DFT results

Formula, Space group, Theory, Remark, Result, experiment
La10OSe14, #142, r2SCAN, -, unit-cell edge length a 16.002 Å; lattice parameter c 21.167 Å, "a = 15.888, c = 21.014 Å (153 K, diffraction)"
tetragonal spinel LiZnNbO4, P4322, PBE+D3, -, unit-cell edge length a 6.083 Å; lattice parameter c 8.372 Å, "a = 6.079, c = 8.401 Å (spinel-type, tetragonal, powder)"
CdSiP2, I-42d, r²SCAN+D4, -, unit-cell edge length a 5.675 Å; lattice parameter c 10.440 Å, "a = 5.678, c = 10.431 Å (chalcopyrite, 298 K)"
alpha-Sb5O7I, -, AM05, it relaxed far from the starting structure, unit-cell edge length a 6.885 Å; lattice constant b 12.981 Å; lattice parameter c 13.589 Å; beta 121.65 deg, -
half-Heusler MnNiSb, F-43m, HSE06, -, unit-cell edge length a 5.931 Å, a = 5.905 Å (diffraction)
tetragonal LaOCl, P4/nmm, BLYP, -, unit-cell edge length a 4.190 Å; lattice parameter c 7.148 Å, "a = 4.117, c = 6.881 Å"
α-FeP4, P21/c, revPBE, -, unit-cell edge length a 4.643 Å; lattice constant b 13.757 Å; lattice parameter c 7.056 Å; beta 101.48 deg, -
ferberite (FeWO4), #13, r2SCAN, -, unit-cell edge length a 4.687 Å; lattice constant b 5.703 Å; lattice parameter c 4.948 Å; beta 89.46 deg, "a = 4.742, b = 5.716, c = 4.971 Å (single crystal, 300 K, single-crystal XRD, on the paper's own axes)"
NdTe2, #129, LDA, -, unit-cell edge length a 4.407 Å; lattice parameter c 8.938 Å, "a = 4.413, c = 9.026 Å (diffraction)"
gamma-CuTi-type TiAg, -, r²SCAN+D3, -, unit-cell edge length a 2.876 Å; lattice parameter c 8.093 Å, a = 4.11 Å (tP4)
Ga4SnSe7, #7, PBEsol, -, unit-cell edge length a 7.565 Å; lattice constant b 6.665 Å; lattice parameter c 13.027 Å; beta 106.93 deg, "a = 7.577, b = 6.666, c = 13.023 Å (293 K, X-ray diffraction, on the paper's own axes)"
YAG (Y3Al5O12), Ia-3d, vdW-DF2, -, unit-cell edge length a 12.254 Å, "a = 11.98 Å (garnet, powder XRD)"
KBH4, #137, PBE+D3, -, unit-cell edge length a 4.639 Å; lattice parameter c 6.516 Å, "a = 4.684, c = 6.571 Å (diffraction)"
L12 ZrRh3, #221, B3LYP, -, unit-cell edge length a 3.970 Å, a = 3.927 Å
CeCoIn5, #123, r²SCAN+D4, -, unit-cell edge length a 4.615 Å; lattice parameter c 7.469 Å, "a = 4.601, c = 7.54 Å (diffraction)"
hexagonal Laves phase ScFe2, #194, AM05, -, unit-cell edge length a 4.819 Å; lattice parameter c 7.910 Å, "a = 4.954, c = 8.104 Å (powder, energy-dispersive XRD at zero pressure)"
Ba2SmInTe5, #36, r2SCAN, -, unit-cell edge length a 4.596 Å; lattice constant b 20.573 Å; lattice parameter c 14.333 Å, "a = 4.535, b = 20.151, c = 14.086 Å (153 K, diffraction, on the paper's own axes)"
alpha-La2S3, -, rev-vdW-DF2, -, unit-cell edge length a 7.558 Å; lattice constant b 4.142 Å; lattice parameter c 15.777 Å, "a = 7.66, b = 4.22, c = 15.95 Å (diffraction, on the paper's own axes)"
CaZn2P2, #164, r²SCAN0, -, unit-cell edge length a 4.022 Å; lattice parameter c 6.815 Å, "a = 4.038, c = 6.836 Å (CaAl2Si2 type, X-ray diffraction)"
Pd2ZrGa, #225, HSE06+D3, -, unit-cell edge length a 6.308 Å, "a = 6.375 Å (polycrystal, powder XRD)"
Nb2SnC MAX phase, #194, HSE06, -, unit-cell edge length a 3.246 Å; lattice parameter c 13.708 Å, "a = 3.2, c = 13.8 Å"
SbTeI, #12, OFR2, -, unit-cell edge length a 13.890 Å; lattice constant b 4.223 Å; lattice parameter c 9.309 Å; beta 129.39 deg, "a = 13.698, b = 4.229, c = 9.191 Å (monoclinic, single crystal, single-crystal XRD, on the paper's own axes)"
Ni2NbAl, #225, B3LYP, -, unit-cell edge length a 6.001 Å, a = 5.97 Å
C15 LaRh2, -, SCAN, -, unit-cell edge length a 7.622 Å, "a = 7.646 Å (C15, X-ray diffraction)"